DFT results

When rhombohedral Al2NP (R3m, no. 160) is calculated with revPBE (remark: without LO-TO splitting), the highest zone-center phonon frequency is 622 cm⁻¹.
We ran PBEsol on wurtzite CdS (P63mc) (remark: without LO-TO splitting) and found that its highest zone-center phonon frequency is 296 cm⁻¹. As measured, CdS (F-43m) has a highest zone-centre phonon of 246 cm⁻¹ (film, 4.1 nm, 100 K, in situ resonant Raman).
We ran PBE on rhombohedral CaCN2 (R-3m, no. 166) (+2.4% uniaxial deformation along [11-20], cell otherwise fixed) (remark: without LO-TO splitting) and found that its highest zone-center phonon frequency is 2036 cm⁻¹. Measurements on unstrained CaCN2 (R-3m) find a highest zone-centre phonon of 2031 cm⁻¹ (powder, IR absorption).
When trigonal Mg2HgZn3Te6 (P3m1, no. 156) is calculated with PET-MAD-S 1.6 (machine-learned potential) (remark: without LO-TO splitting), the highest zone-center phonon frequency is 291 cm⁻¹.
When CsAg2In2As3 (P-4m2) (+0.75% biaxial strain in the (001) plane) is calculated with PBEsol (remark: without LO-TO splitting), the highest zone-center phonon frequency is 186 cm⁻¹.
We ran PBE on a 2D sheet of GaSe (uniaxially strained by +0.5% along a shortest lattice vector) (remark: without LO-TO splitting) and found that its highest zone-center phonon frequency is 293 cm⁻¹.
We ran r2SCAN+D3(BJ)-ATM on BSb (F-43m) (remark: without LO-TO splitting) and found that its highest zone-center phonon frequency is 603 cm⁻¹.
We ran SevenNet-0 (machine-learned potential) on tetragonal MgNb2O6 (P4_2/mnm, no. 136) (remark: without LO-TO splitting) and found that its highest zone-center phonon frequency is 813 cm⁻¹. Measurements on MgNb2O6 (Pbcn) find a highest zone-centre phonon of 906.8 cm⁻¹ (powder, doped, Raman).
When cubic perovskite RbGeBr3 is calculated with PBEsol (remark: without LO-TO splitting), the highest zone-center phonon frequency is 84 cm⁻¹.
We ran SevenNet-l3i5 (machine-learned potential) on tetragonal LaYGa2O6 (I-42m, no. 121) (remark: without LO-TO splitting) and found that its highest zone-center phonon frequency is 693 cm⁻¹.
When trigonal ordered ZrS1.5Se0.5 (P3m1, no. 156) is calculated with GFN1-xTB (tight binding) (remark: doubtful: it relaxed to a cell whose proportions differ from the given one's by over 8%; without LO-TO splitting), the highest zone-center phonon frequency is 330 cm⁻¹.
We ran PET-OMat-S (machine-learned potential) on rhombohedral ordered Si0.5Ge0.5 (R-3m, no. 166) (+2% biaxial strain parallel to (10-10)) (remark: without LO-TO splitting) and found that its highest zone-center phonon frequency is 462 cm⁻¹. Experiment gives Si0.5Ge0.5 (diamond-type random alloy, Fd-3m) a highest zone-centre phonon of 490 cm⁻¹ (film, 300 K, Raman scattering).
We ran PBEsol on zinc-blende InAs (F-43m) (-4.5% biaxial strain in the (001) plane, other dimensions held) (remark: without LO-TO splitting) and found that its highest zone-center phonon frequency is 238 cm⁻¹. Experimentally, unstrained InAs (F-43m) has a highest zone-centre phonon of 217 cm⁻¹ (at room temperature, by Raman scattering).
When rhombohedral TlBPAs (R3m, no. 160) is calculated with PBEsol (remark: without LO-TO splitting), the highest zone-center phonon frequency is 706 cm⁻¹.
We ran PET-OMat-S+D3(BJ) (machine-learned potential) on trigonal ordered In0.5Ga0.5P0.5As0.5 (P3m1, no. 156) (+1% biaxial strain parallel to (11-20)) (remark: without LO-TO splitting) and found that its highest zone-center phonon frequency is 331 cm⁻¹.
When SnSe2 (Fd-3m) (on the lattice of SnS2) is calculated with PET-OMat-S (machine-learned potential) (remark: without LO-TO splitting), the highest zone-center phonon frequency is 238 cm⁻¹.
When YRh2Si2 (I4/mmm) (at 2 GPa) is calculated with r²SCAN (remark: without LO-TO splitting), the highest zone-center phonon frequency is 457 cm⁻¹.
We ran PET-MAD-S 1.6 (machine-learned potential) on tetragonal Ga2AlP3 (I-4m2, no. 119) (-2.4% biaxial strain parallel to (001)) (remark: without LO-TO splitting) and found that its highest zone-center phonon frequency is 461 cm⁻¹.
When HfSiC2 (Cm) is calculated with PET-MAD-S 1.6 (machine-learned potential) (remark: without LO-TO splitting), the highest zone-center phonon frequency is 931 cm⁻¹.
When L10 PtPd (P4/mmm, no. 123) (ε_biax = -1.5% in the (001) plane, all other strains zero) is calculated with EAM (force field) (remark: without LO-TO splitting), the highest zone-center phonon frequency is 207 cm⁻¹.
We ran PBE on 6H-ZnS (P63mc) (remark: without LO-TO splitting) and found that its highest zone-center phonon frequency is 326 cm⁻¹. Measurements on ZnS (F-43m) find a highest zone-centre phonon of 278 cm⁻¹ (at 16 K, by Raman scattering).
When epsilon-FeSi is calculated with optB88-vdW (remark: without LO-TO splitting), the highest zone-center phonon frequency is 471 cm⁻¹. Experiment gives FeSi (P213) a highest zone-centre phonon of 454 cm⁻¹ (cubic B20, single crystal, 4 K, far-infrared reflectivity).
We ran SevenNet-l3i5 (machine-learned potential) on rutile-type CoF2 (+0.8% biaxial strain parallel to (001)) (remark: without LO-TO splitting) and found that its highest zone-center phonon frequency is 439 cm⁻¹.
When tetragonal ordered HfGe0.5Si0.5O4 (I-4, no. 82) is calculated with PBEsol (remark: without LO-TO splitting), the highest zone-center phonon frequency is 850 cm⁻¹.
When hexagonal InB3N4 (P-6m2, no. 187) is calculated with PBE (remark: without LO-TO splitting), the highest zone-center phonon frequency is 1258 cm⁻¹.
We ran MACE-MPA-0 (machine-learned potential) on monoclinic ZrSn2SiO8 (C2/m, no. 12) (remark: without LO-TO splitting) and found that its highest zone-center phonon frequency is 757 cm⁻¹.
We ran PBE on monoclinic BaS2 (C2/c, no. 15) (shear strain of +6.75% between the [100] and [010] directions) (remark: without LO-TO splitting) and found that its highest zone-center phonon frequency is 457 cm⁻¹. Measurements on BaS2 (C2/c) find a highest zone-centre phonon of 474 cm⁻¹ (nanostructure, Raman).
When D022 TiAl3 (I4/mmm) (-0.8% uniaxial strain along [110]) is calculated with PET-OMat-S (machine-learned potential) (remark: without LO-TO splitting), the highest zone-center phonon frequency is 352 cm⁻¹.
We ran rigid-ion Morse (force field) on monoclinic GeSi2O6 (C2, no. 5) (under uniaxial strain of +3% in the [100] direction) (remark: without LO-TO splitting) and found that its highest zone-center phonon frequency is 1043 cm⁻¹.
We ran PBE on orthorhombic ordered Sn0.5Si0.5O2 (Cmmm, no. 65) (under uniaxial strain of -0.5% in the [100] direction) (remark: without LO-TO splitting) and found that its highest zone-center phonon frequency is 806 cm⁻¹.
We ran PBE on TiO2 (P3221) (remark: without LO-TO splitting) and found that its highest zone-center phonon frequency is 953 cm⁻¹. Measurements on TiO2 (rutile, P42/mnm) find a highest zone-centre phonon of 826 cm⁻¹ (Raman-active B2g mode).
We ran PBEsol on trigonal B2NP (P3m1, no. 156) (remark: without LO-TO splitting) and found that its highest zone-center phonon frequency is 977 cm⁻¹.